Ti4AgAl5 [No. 123], under uniaxial strain of +2.4% in the [001] direction by vdW-DF3-opt1 => volume 16.1 Å^3/atom
Ba2Nb5O9 [No. 123], (001) in-plane biaxial strain of +3% by HSE => volume 13.7 Å^3/atom; vs observed: unstrained Ba2Nb5O9 (P4/mmm): volume 13.29 Å³/atom (diffraction)
Hg4Se3Te [No. 160], (0001) in-plane biaxial strain of +2% by GGA-PBEsol => volume 31.1 Å^3/atom
Ti10TaNb [No. 12] by r²SCAN => volume 17.5 Å^3/atom
HfZr3Mo2Ge4 [Amm2] by PET-OMat-S (machine-learned potential) => volume 17.9 Å^3/atom
Cr3Mo3Si2 [No. 148] by r²SCAN => volume 13.0 Å^3/atom
CaLa3Te4 [Cmmm] by GGA-PBEsol => volume 32.2 Å^3/atom
Ni2Ge (dinickel germanide) [No. 194] by PET-OMat-S (machine-learned potential) => volume 11.8 Å^3/atom
HfTaGe [No. 129] by LDA => volume 17.5 Å^3/atom
RuAg2O2F4 [C2/m], -2% biaxial strain in the (010) plane by GGA-PBEsol (remark: doubtful: it relaxed to a cell whose proportions differ from the given one's by over 8%) => volume 15.2 Å^3/atom
CoAg6Al [No. 123] by PET-OMat-S (machine-learned potential) (remark: not the ground state) => volume 16.7 Å^3/atom
fluorite-type AuIn2 by LDA => volume 22.7 Å^3/atom; vs observed: volume 22.91 Å³/atom (diffraction)